hexagonal YSeH (P63/mmc, #194) by hybrid DFT (HSE06) → calculated min. direct gap 2.751 eV
rhombohedral CsAsTe2 (R3m, #160) by DD-r2SCANH → calculated min. direct gap 1.557 eV
w-boron nitride, [1-100] axis strained uniaxially by -2.4% by WC → calculated min. direct gap 8.149 eV; vs expt.: BN (hexagonal (layered), P63/mmc): smallest direct gap = 6.42 eV (film, 300 K, photocurrent excitation spectroscopy)
InAl2P3 (P3m1), -0.5% biaxial strain in the (0001) plane by rev-vdW-DF2 → calculated min. direct gap 1.833 eV
orthorhombic BiTaGa2O8 (Cmmm, #65), using the Ga2TaSbO8 cell parameters by LC-ωPBE → calculated min. direct gap 7.620 eV
monoclinic SnCdS2 (C2/m, #12), (001) in-plane biaxial strain of +1.2% by hybrid DFT (HSE06) → calculated min. direct gap 1.090 eV
chalcostibite copper antimony disulphide (Pnma, #62), (100)-plane biaxial strain: +2.4%, cell clamped out of plane by hybrid DFT (HSE06) → calculated min. direct gap 1.333 eV; vs expt.: unstrained CuSbS2 (orthorhombic chalcostibite, Pnma): smallest direct gap = 1.41 eV (powder, UV-VIS-NIR diffuse reflectance)
half-Heusler ScPtSb (F-43m) by hybrid DFT (HSE06) → calculated min. direct gap 1.377 eV